First-principles data

Zr4Cu2O (Fd-3m) by r²SCAN → main component V_zz of the EFG tensor at Cu -0.03 ×10²¹ V/m², main component V_zz of the EFG tensor at O 0.45 ×10²¹ V/m², asymmetry parameter of the electric field gradient at O 0.00, magnitude of C_Q(O) 0.276 MHz, highest O NQR frequency 0.083 MHz
CaC2 (C2/m) by r²SCAN → V/N 15.9 A^3/atom [experiment: CaC2 (P-1): volume 16.32 Å³/atom (diffraction)]
Mn4Pt15Ga (P4/mmm) by r²SCAN → Mn 3d orbital occupancy per atom 5.5, DOS-weighted average of E − E_F over occupied Mn 3d states -2.85 eV, Pt 5d orbital occupancy per atom 9.0, DOS-weighted average of E − E_F over occupied Pt 5d states -3.47 eV, Ga 4s orbital occupancy per atom 1.3, DOS-weighted average of E − E_F over occupied Ga 4s states -7.05 eV
Ba3ZnIn (Cmcm) by r2SCAN+rVV10 → unscreened Drude plasma energy 2.57 eV, lowest principal unscreened plasma frequency 1.42 eV, energy of the lowest-lying plasmon 8.26 eV, −ε_1/ε_2 at 633 nm 0.50, solar absorptance at zero transmittance 40 %, VLT (10 nm film) 34 %